DFT results

PBEsol0 gives a neutral selenium-site vacancy (site 3 of 3) in Cd7Se5Te2 (I-4m2) (supercell size: 28 atoms) a calculated widest gap near the Fermi level of 1.724 eV and a calculated gap between filled and empty levels of 1.724 eV.
HSE06+D3(BJ) predicts that β-gallium(II) sulfide (P6_3/mmc) has a calculated widest gap near the Fermi level of 2.426 eV and a calculated gap between filled and empty levels of 2.426 eV. In experiments on GaS (P63/mmc), the band gap is 2.5 eV.
DD-PBE0 gives Pb5SnS5Se (P3m1) a calculated widest gap near the Fermi level of 0.506 eV and a calculated gap between filled and empty levels of 0.506 eV.
PBEsol predicts that tantalum on the tungsten site (site 1 of 2) in tricalcium tungstate (R-3) (substituted fraction x = 1/4) has a calculated widest gap near the Fermi level of 3.467 eV and a calculated gap between filled and empty levels of 0.000 eV. As measured, undoped Ca3WO6 (P21/c) has a band gap of 3.6 eV (powder, diffuse reflectance).
HSE06 predicts that gallium on the mercury site (site 4 of 4) in Hg4Zn2Se3Te3 (Pm) (substituted fraction x = 1/8) has a calculated widest gap near the Fermi level of 0.205 eV and a calculated gap between filled and empty levels of 0.000 eV.
HSE06 predicts that Bi2MoO6 (P42/mnm) has a calculated widest gap near the Fermi level of 1.601 eV and a calculated gap between filled and empty levels of 1.601 eV. As measured, Bi2MoO6 (Pca21) has a band gap of 2.7 eV (direct, approximate).
HSE06 gives the neutral antimony self-interstitial in InGaAl3Sb5 (Imm2) (supercell size: 50 atoms) a calculated widest gap near the Fermi level of 0.381 eV and a calculated gap between filled and empty levels of 0.000 eV.
HSEsol predicts that potassium metaborate (R-3c) has a calculated widest gap near the Fermi level of 5.731 eV and a calculated gap between filled and empty levels of 5.731 eV.
HSEsol gives gold on the indium site in wolframite indium tantalate (P2/c) (substituted fraction x = 1/4) a calculated widest gap near the Fermi level of 1.929 eV and a calculated gap between filled and empty levels of 1.349 eV.
M08-SO predicts that lead on the cadmium site in cadmium cyanamide (R-3m) (substituted fraction x = 1/13) has a calculated widest gap near the Fermi level of 6.078 eV and a calculated gap between filled and empty levels of 6.078 eV.
HSE06 gives zinc on the gallium site in GaAl4As2Sb3 (R3m) (with 25% zinc) (remark: doubtful) a calculated widest gap near the Fermi level of 0.695 eV, a net spin moment of the cell of 0.000 μB and a largest spin moment on one atom of 0.000 μB.
PBE0 predicts that Ba3Hf2ZrO9 (P-3m1) has a calculated widest gap near the Fermi level of 5.760 eV and a calculated gap between filled and empty levels of 5.760 eV.